HISS predicts that Li4Ta3W3 [Amm2, #38] has a volume per atom of 17 Å³ per atom. r²SCAN-L predicts that InNiPd [P4/nmm, #129] has a volume per atom of 16 Å³ per atom. MACE-MPA-0 (machine-learned potential) predicts that Ag2AuMnS4 [I-42m, #121] (-0.5% biaxial strain in the (001) plane) has a volume per atom of 22 Å³ per atom. HSE predicts that La2MgNZn [P4/mmm, #123] (at 4.5 GPa) has a volume per atom of 21 Å³ per atom. When SeO2 (P42/mbc) is measured, the volume is 14.65 Å³/atom (173 K, diffraction). MACE-MPA-0 (machine-learned potential) gives SeO2 (selenium dioxide) [P2_12_12_1, #19] (remark: doubtful: it relaxed to a cell whose proportions differ from the given one's by over 8%) a volume per atom of 18 Å³ per atom. HSE gives Al2Au2MgNiZr3 [Amm2, #38] a volume per atom of 18 Å³ per atom. rev-vdW-DF2 predicts that CuLuSe2 [R-3m, #166] has a volume per atom of 28 Å³ per atom. r²SCAN+D4 predicts that Be3ZnSe4 [P-43m] (+1% biaxial strain in the (110) plane) has a volume per atom of 19 Å³ per atom. PET-OMat-S+D3(BJ) (machine-learned potential) predicts that C2H6Zn [P2_1/c, #14] (at 0.5 GPa) has a volume per atom of 9 Å³ per atom. r²SCAN+rVV10 predicts that RuNO2F6 [Cmmm] has a volume per atom of 12 Å³ per atom. GGA-PBEsol gives Au2Ba4O6S2Sr [C2/m, #12] a volume per atom of 20 Å³ per atom. PET-MAD-S 1.6 (machine-learned potential) predicts that Cu4Rh [I4/mmm, #139] has a volume per atom of 12 Å³ per atom.